DFT results

r2SCAN predicts that rhombohedral Nd$_{2}$La$_{5}$O$_{10}$ (R-3m, no. 166) has a modulus of rigidity of 46 GPa and a modulus of elasticity of 124 GPa.
r2SCAN predicts that hexagonal AlIr$_{3}$FeLi (P-6, no. 174) has a modulus of rigidity of 100 GPa and a modulus of elasticity of 258 GPa.
r2SCAN+rVV10 gives tetragonal Nb$_{3}$HfS$_{2}$ (P4mm, no. 99) a modulus of rigidity of 59 GPa and a modulus of elasticity of 148 GPa.
r2SCAN+rVV10 gives hexagonal TaHf$_{2}$RbN$_{4}$ (P-6m2, no. 187) a modulus of rigidity of 110 GPa and a modulus of elasticity of 275 GPa.
r2SCAN+U predicts that BiMnO(PO4) (P21/c) has a modulus of rigidity of 40 GPa and a modulus of elasticity of 103 GPa.
r2SCAN+rVV10 gives RbBe2I5 (P31m) a modulus of rigidity of 8 GPa and a modulus of elasticity of 19 GPa.
r2SCAN gives YGa3 (P63/mmc) a modulus of rigidity of 46 GPa and a modulus of elasticity of 116 GPa.
r2SCAN+rVV10 predicts that orthorhombic InCuSe$_{2}$ (Pbam, no. 55) has a modulus of rigidity of 16 GPa and a modulus of elasticity of 42 GPa. When InCuSe2 (I-42d) is measured, the shear modulus is 21.81 GPa (polycrystal, 295 K, from pulse-echo speeds of sound). When InCuSe2 (chalcopyrite, I-42d) is measured, the Young's modulus is 68.8 GPa (ultrasound).
r2SCAN+U predicts that triclinic V$_{2}$LuO$_{6}$ (P-1, no. 2) has a modulus of rigidity of 68 GPa and a modulus of elasticity of 168 GPa.
r2SCAN predicts that monoclinic InIr$_{3}$Ni$_{2}$Ba$_{4}$ (P2/m, no. 10) has a modulus of rigidity of 10 GPa and a modulus of elasticity of 27 GPa.
r2SCAN predicts that orthorhombic ThPd$_{5}$AgLaS$_{8}$ (Pmmm, no. 47) has a modulus of rigidity of 30 GPa and a modulus of elasticity of 82 GPa.
r2SCAN predicts that trigonal Cd$_{2}$Li$_{4}$P$_{2}$Se (P-3m1, no. 164) has a modulus of rigidity of 33 GPa and a modulus of elasticity of 80 GPa.
r2SCAN predicts that Ni2ZnGe (Fm-3m) has a modulus of rigidity of 42.4 GPa and a modulus of elasticity of 118 GPa.
r2SCAN predicts that rhombohedral Pt$_{2}$Ca$_{5}$ (R-3m, no. 166) has a modulus of rigidity of 8 GPa and a modulus of elasticity of 21 GPa.
r2SCAN+rVV10 predicts that trigonal MgTe (P3m1, no. 156) has a modulus of rigidity of 11 GPa and a modulus of elasticity of 30 GPa.
r2SCAN gives hexagonal Re$_{3}$MgY$_{2}$ (P6$_{3}$/mmc, no. 194) a modulus of rigidity of 53 GPa and a modulus of elasticity of 143 GPa.
r2SCAN predicts that Fe4ZnC2 (Pnma) has a modulus of rigidity of 75 GPa and a modulus of elasticity of 196 GPa.
r2SCAN predicts that hexagonal Sc$_{6}$As$_{5}$Se (P-6m2, no. 187) has a modulus of rigidity of 61 GPa and a modulus of elasticity of 149 GPa.
r2SCAN+rVV10 predicts that AlVSi₇O₁₈ (P1) has a modulus of rigidity of 37 GPa and a modulus of elasticity of 82 GPa.
r2SCAN gives monoclinic MoLaN$_{3}$ (C2/c, no. 15) a modulus of rigidity of 38 GPa and a modulus of elasticity of 100 GPa.
r2SCAN predicts that monoclinic GaHgCa$_{2}$ (P2$_{1}$/m, no. 11) has a modulus of rigidity of 21 GPa and a modulus of elasticity of 53 GPa.
r2SCAN predicts that M'-TaLuO$_{4}$ (P2/c, no. 13) has a modulus of rigidity of 70 GPa and a modulus of elasticity of 179 GPa.
r2SCAN+U gives orthorhombic FeLiO$_{2}$ (Pnma, no. 62) a modulus of rigidity of 90 GPa and a modulus of elasticity of 225 GPa.
r2SCAN predicts that orthorhombic Ru$_{3}$Th$_{2}$Ac (Pmmn, no. 59) has a modulus of rigidity of 27 GPa and a modulus of elasticity of 73 GPa.
r2SCAN gives hexagonal Au$_{5}$Ti$_{4}$C$_{3}$ (P6$_{3}$/mmc, no. 194) a modulus of rigidity of 68 GPa and a modulus of elasticity of 181 GPa.
r2SCAN gives rhombohedral LaTlSe$_{2}$ (R-3m, no. 166) a modulus of rigidity of 20 GPa and a modulus of elasticity of 52 GPa.
r2SCAN predicts that rorisite (CaClF) has a modulus of rigidity of 30 GPa and a modulus of elasticity of 75 GPa.
r2SCAN gives trigonal Al$_{3}$Sr$_{3}$Ge$_{2}$SbO$_{14}$ (P321, no. 150) a modulus of rigidity of 52 GPa and a modulus of elasticity of 134 GPa.
r2SCAN gives cubic V$_{2}$InLi$_{3}$O$_{8}$ (P4$_{3}$32, no. 212) a modulus of rigidity of 46 GPa and a modulus of elasticity of 119 GPa.
r2SCAN+rVV10 predicts that LaAgTe2 (P21/c) has a modulus of rigidity of 22 GPa and a modulus of elasticity of 57 GPa.
r2SCAN predicts that X1-Lu$_{2}$SiO$_{5}$ has a modulus of rigidity of 57 GPa and a modulus of elasticity of 148 GPa. When Lu2SiO5 (C2/c) is measured, the shear modulus is 71 GPa (polycrystal, 295 K, impulse excitation) and the Young's modulus is 176 GPa (polycrystal, 295 K, impulse excitation).
r2SCAN gives orthorhombic TiAgO$_{2}$F (Ima2, no. 46) a modulus of rigidity of 51 GPa and a modulus of elasticity of 137 GPa.